DFT results

- C4H6Cl10Si4 in P-1, triclinic: HSE06+D3(BJ) average volume per atom 18.5 A^3/atom [experiment: volume = 18.94 Å³/atom (293 K, diffraction)]
- Sn2Cd3STe4 in C2/m, monoclinic: SevenNet-l3i5 (machine-learned potential) average volume per atom 29.1 A^3/atom
- Mg2CuGaSe4 in I-4, tetragonal, under 6 GPa: MS-B86bl average volume per atom 22.4 A^3/atom
- MnPdN2 in I-42d, tetragonal, -1.2% [100] uniaxial strain: GGA-PBEsol average volume per atom 10.8 A^3/atom
- Fe5BGe2 in I4/mcm, tetragonal, biaxial ε_∥ = +1%, (100) plane: r²SCAN average volume per atom 11.5 A^3/atom
- LaNbS4 in I41/a: GGA-PBEsol average volume per atom 24.0 A^3/atom
- SrCaAu2Al2 in P-3m1: r²SCAN average volume per atom 23.7 A^3/atom
- Ti3MoCo4 in R-3m: GGA-PBEsol average volume per atom 12.8 A^3/atom
- PbGe3C2 in P3m1, trigonal: SG4 average volume per atom 17.5 A^3/atom
- Ba2CaMgCd2Sb2As2 in Cm, monoclinic: PET-MAD-S 1.6 (machine-learned potential) average volume per atom 29.7 A^3/atom
- Co2Ni3Pt3Al4 in Pm, monoclinic, under 5 GPa: GGA-PBEsol average volume per atom 12.3 A^3/atom
- NbTiCo10 in R-3, rhombohedral: BEEF-vdW (remark: doubtful) average volume per atom 11.8 A^3/atom
- AuCu2Li in I-4m2: BEEF-vdW average volume per atom 14.1 A^3/atom
- In4B3N6P in R3m, rhombohedral: PET-OMat-S (machine-learned potential) average volume per atom 12.6 A^3/atom
- MgZnS2 in Pmc2_1, orthorhombic, -3.6% [010] uniaxial strain: HSE06 average volume per atom 21.0 A^3/atom
- MnB2GeO6 in R-3, rhombohedral, opposite spins on successive (0001) layers: r²SCAN average volume per atom 9.2 A^3/atom
- TiGa7 in Fm-3m: r²SCAN average volume per atom 16.6 A^3/atom
- Y6NiGe2 in P-62m, +1% biaxial strain in the (10-10) plane: GGA-PBEsol average volume per atom 24.2 A^3/atom
- Cs4Ca2Cl4IBr3 in Amm2, orthorhombic: GGA-PBEsol average volume per atom 37.2 A^3/atom
- ZrNbSiGe in Pmmm, orthorhombic: GGA-PBEsol average volume per atom 17.0 A^3/atom
- Li2InNiF8 in Cmmm, orthorhombic, under 3 GPa: r²SCAN average volume per atom 10.6 A^3/atom
- LiTaIrAl in F-43m, cubic: PET-OMat-S+D3(BJ) (machine-learned potential) average volume per atom 14.1 A^3/atom
- CaMnSb2 in P4/nmm, tetragonal: SevenNet-l3i5 (machine-learned potential) average volume per atom 25.2 A^3/atom
- VCo4Al3 in P4/mmm, tetragonal: MACE-MPA-0 (machine-learned potential) average volume per atom 11.7 A^3/atom
- ZrPt2SSe5 in Cm, monoclinic: PET-OMAD-S+D3(BJ) (machine-learned potential) (remark: doubtful: it relaxed to a cell whose proportions differ from the given one's by over 8%) average volume per atom 19.7 A^3/atom
- FeCoPd6 in P4/mmm, at 7.5 GPa: MACE-MPA-0 (machine-learned potential) average volume per atom 14.1 A^3/atom
- La3RuSn in Pm-3m, at 4 GPa: GGA-PBEsol average volume per atom 29.1 A^3/atom
- SnSe2 in R-3m, +1% uniaxial strain along [11-20]: rev-vdW-DF2 average volume per atom 27.0 A^3/atom [experiment: unstrained SnSe2 (P-3m1): volume = 25.74 Å³/atom (diffraction)]
- TiPtNi2Si4 in Pm, monoclinic: r²SCAN average volume per atom 13.8 A^3/atom
- Sr3B2O6 in R-3c, rhombohedral: MACE-MPA-0 (machine-learned potential) average volume per atom 14.1 A^3/atom [experiment: volume = 13.48 Å³/atom (diffraction)]
- Rh5CuAl6 in Cmmm, orthorhombic: r2SCAN+rVV10 average volume per atom 13.1 A^3/atom
- Ga2InPAs2 in P3m1: MACE-MPA-0 (machine-learned potential) average volume per atom 24.7 A^3/atom